Simulation summary

Compound; Symmetry; Functional; V/N [Å^3/atom]; measured
Ga₃InSb₄; P4̄3m; LDA; 29.3; -
ZrMgSb₂; R3̄m; PET-MAD-S 1.6 (machine-learned potential); 26.1; -
SnZnTi₂; Pmmm; PET-OMAD-S (machine-learned potential); 16.7; -
Sn₆VNb₅Y; Cmm2; r2SCAN; 20.9; -
Al₅Ga₃Sb₂As₆; Cm; PET-OMat-S+D3(BJ) (machine-learned potential); 24.3; -
δ′-Ti₂N; -; PBEsol; 12.3; volume = 12.58 Å³/atom (diffraction)
PtSnS₂Se₂; P3m1; PBE+D3(BJ); 21.3; -
zinc-blende BeSe; F4̄3m; PBEsol; 16.9; -
Ba2ZrTiO6; Fm-3m; MACE-MPA-0 (machine-learned potential); 14.2; -
InGa2N3; Cmc21; GFN1-xTB (tight binding); 14.2; -
cristobalite-like GeSe₂; I4̄2d; PET-OMat-S (machine-learned potential); 30.0; -
SnGeO4; I41md; SevenNet-l3i5 (machine-learned potential); 11.2; -